Computed values

formula	symmetry	system	measured	theory	remark	result
BaSr2Te3	P-3m1	-	-	DFT (PBEsol)	-	E_f -1.8 eV/atom
antiperovskite ZnCo3N	-	-	-	DFT (PBEsol)	-	DOS near E_F (about ±0.4 eV) 1.023 states/eV per atom; spin polarisation in the vicinity of the Fermi level -22.72 %; highest Gamma-point phonon wavenumber of the calculated cell 711.9 cm⁻¹; max. atomic spin moment m_s 0.772 μ_B
LiMoOsIn	F-43m	-	-	PET-MAD-S 1.6 (machine-learned potential)	-	bulk modulus B 167 GPa
WMoRuCo	Pmm2	-	-	MACE-MPA-0 (machine-learned potential)	-	isotropic shear modulus μ (Hill approximation) 85.26 GPa; VRH-averaged elastic modulus E 229.3 GPa; polycrystalline Poisson's ratio ν (Hill average) 0.344; longitudinal wave velocity of the polycrystalline aggregate 5.254 km/s; isotropic aggregate V_S 2.559 km/s; Debye temperature (elastic) 355.0 K
NaF2H	P63/mmc	-	NaF2H (R-3m): refractive index 1.26 (at 589 nm, middle principal value)	DFT (r2SCAN)	-	frequency of the lowest Γ-point optical mode (negative values denote imaginary frequencies) 31.70 cm⁻¹; average ε_∞ 1.694; static refractive index n(0) averaged over directions 1.301; refractive index difference n_e − n_o 0.072
CsSr2O6I	R3	-	-	hybrid DFT (HSE06)	-	calculated electronic band gap 4.2 eV
orthorhombic LaGaO3	Pnma	biaxially strained by +1.5% in the (001) plane, cell otherwise fixed	LaGaO3 (Pnma): static permittivity 27 (by microwave measurement, on a polycrystal)	DFT (r2SCAN)	-	static relative permittivity 30
In2Ga2S3Se	P3m1	under 4.5 GPa	-	r2SCAN+D3(BJ)	-	calculated electronic band gap 1.3 eV
MgZnPt2O6	R3	-	-	vdW-DF3-opt1	-	calculated min. direct gap 1.121 eV
BaZnSi	P63/mmc	-	-	TM	-	DOS near E_F (about ±0.2 eV) 0.322 states/eV per atom
wurtzite MgTe	P63mc	under uniaxial strain of -2% in the [11-20] direction	-	DFT-LDA	-	frequency of the lowest Γ-point optical mode (negative values denote imaginary frequencies) 34.90 cm⁻¹; average ε_∞ 5.624; static refractive index n(0) averaged over directions 2.372
IrCu3	Pmmm	at the lattice parameters of IrRh3	-	hybrid DFT (HSE06)	-	DOS near E_F (about ±0.2 eV) 0.535 states/eV per atom; mean Fermi velocity ⟨v_F⟩ 5.434 10⁵ m/s
HfZrPb	P4/nmm	-	-	MACE-MPA-0 (machine-learned potential)	-	frequency of the lowest Γ-point optical mode (negative values denote imaginary frequencies) 45.16 cm⁻¹
Hf2Zr2Al3	P6/mmm	-	-	DFT (PBEsol)	-	DOS near E_F (about ±0.2 eV) 0.532 states/eV per atom; isotropic shear modulus μ (Hill approximation) 83.75 GPa; VRH-averaged elastic modulus E 202.6 GPa; elastic stiffness coefficient c11 236.6 GPa; elastic stiffness coefficient c12 47.73 GPa; elastic stiffness coefficient c13 63.20 GPa
Cu2GaAlS4	I-4	-	-	DFT (PBEsol)	-	volume 18 A^3/atom
ZnCdS2	Pmc21	-	-	hybrid DFT (HSE06)	-	calculated electronic band gap 2.6 eV
ScGeSbTe4	R3m	+1.5% biaxial strain in the (0001) plane	-	hybrid DFT (HSE06)	-	calculated electronic band gap 0.3 eV
LaAlIn2O6	R-3	-	-	HSE06+BSE	-	refractive index n at 589 nm with electron-hole interaction 2.051
Pb2Sn2SSe3	Pmm2	+0.75% uniaxial strain along [010]	-	BEEF-vdW	-	calculated electronic band gap 0.3 eV
YMn2Pb2	I4/mmm	-	-	DFT (PBEsol)	not the ground state	elastic stiffness coefficient c13 59.55 GPa; elastic stiffness coefficient c33 115.6 GPa; elastic stiffness coefficient c44 33.62 GPa; max. atomic spin moment m_s 2.676 μ_B; polycrystalline Poisson's ratio ν (Hill average) 0.356
AgCuZnAl	F-43m	-	-	hybrid DFT (HSE06)	without LO-TO splitting	highest Γ-point phonon frequency 232 cm⁻¹
CuPtF6	R-3	-	CuPtF6 (P-1): volume 12.28 Å³/atom (diffraction)	DFT (r2SCAN)	-	volume 12 A^3/atom
ordered Sn0.375Ge0.25Si0.375	P3m1	under 2 GPa	-	PET-OMat-S (machine-learned potential)	without LO-TO splitting	highest Γ-point phonon frequency 370 cm⁻¹
Ag2B2Te3Se	C2	-	-	LDA+SOC	-	calculated electronic band gap 0.9 eV